## monoclinic TlBiP2S6 [P2_1, No. 4]
HSE06+D3 results
computed VBM–CBM gap: 2.7 eV
experiment: band gap 1.81 eV (optical)

## cubic TaTc2As [Fm-3m, No. 225]
r²SCAN results
cell volume per atom: 15 Å^3/atom

## negatively charged NV center in diamond at a strain of (−0.5%, −0.5%, +0.25%)
PBE results
ZPL position: 1.942 eV
Huang–Rhys parameter S: 2.15
τ_rad: 26.2 ns

## orthorhombic Tl2CaO4 [Cmcm, No. 63]
r²SCAN results
cell volume per atom: 14 Å^3/atom
experiment: volume 13.72 Å³/atom (diffraction)

## PbZrMo2S6 [P63/m]
r²SCAN results
enthalpy of formation: -1.1 eV atom⁻¹

## hexagonal CsAc2Ag5Au [P-6m2, No. 187]
r²SCAN results
density: 8.15 g/cc
decomposition energy ΔEd (compound minus competing phases): 19 meV atom⁻¹
cohesive energy of the solid: 3.13 eV atom⁻¹
D(EF): 0.72 per eV per atom

## BaCeN2 [P4/nmm]
BEEF-vdW results
net magnetization: 0.0 μB/atom

## tetragonal Sc4Sn2C [I4/mmm, No. 139]
GGA-PBEsol results
density: 4.96 g/cc
D(EF): 0.09 per eV per atom

## trigonal cesium hexafluorohafnate [P-3m1, No. 164]
r²SCAN results
density: 5.27 g/cc
decomposition energy ΔEd (compound minus competing phases): -43 meV atom⁻¹
cohesive energy of the solid: 5.16 eV atom⁻¹

## chalcopyrite copper gallium telluride
HSE results
enthalpy of formation: -0.4 eV atom⁻¹
experiment: formation enthalpy -168.2 kJ/mol

## rhombohedral TbZrNi2Sb2 [R3m, No. 160]
r²SCAN results
remark: 4f moments left out
net magnetization: 0.0 μB/atom

## Li2ZnCl4 [I4/mmm]
r²SCAN results
density: 2.79 g/cc
cohesive energy of the solid: 3.13 eV atom⁻¹

## tetragonal Zr2Ni [I4/mmm, No. 139]
r²SCAN results
cell volume per atom: 18 Å^3/atom
experiment: Zr2Ni (I4/mcm): volume 18.32 Å³/atom (diffraction)

## monoclinic NaGe2N3 [Cm, No. 8], interstitial hydrogen atom (H_i)
r2SCAN, against HSE06's band edges results
Hi donor level below the CBM: 0.49 eV
acceptor energy level EA measured from the top of the valence band: 3.18 eV
trap depth of the deepest defect level, relative to the nearest band edge: 0.49 eV

## La2TiTeS4 [Pnma]
HSE results
computed VBM–CBM gap: 1.8 eV

## rhombohedral OsZn2H6 [R-3, No. 148]
r²SCAN results
density: 6.36 g/cc
decomposition energy ΔEd (compound minus competing phases): -6 meV atom⁻¹
cohesive energy of the solid: 2.81 eV atom⁻¹

## cubic MgRh2Ge [Fm-3m, No. 225]
GGA-PBEsol results
density: 9.15 g/cc
D(EF): 0.30 per eV per atom

## cubic Ho2PtZn [Fm-3m, No. 225]
r²SCAN results
enthalpy of formation: -0.9 eV atom⁻¹

## L12 ScIr3
GGA-PBE results
density: 16.85 g/cc
decomposition energy ΔEd (compound minus competing phases): -41 meV atom⁻¹
cohesive energy of the solid: 7.13 eV atom⁻¹
D(EF): 1.17 per eV per atom

## La3Pt2 [Pm-3m]
r2SCAN+rVV10 results
cell volume per atom: 34 Å^3/atom

## monoclinic PdSnF8 [C2/m, No. 12]
r2SCAN+rVV10 results
enthalpy of formation: -2.0 eV atom⁻¹

## trigonal KLi5Nb6O12 [P31m, No. 157]
r²SCAN results
net magnetization: 0.0 μB/atom

## hexagonal BaPtAu [P6_3/mmc, No. 194]
r2SCAN+rVV10 results
cell volume per atom: 27 Å^3/atom

## Si: the Si(001) surface with 1 B, 1 Cl and 4 H added, structure 7bedd4
r²SCAN results
relative energy (starting structure = 0): -0.37 eV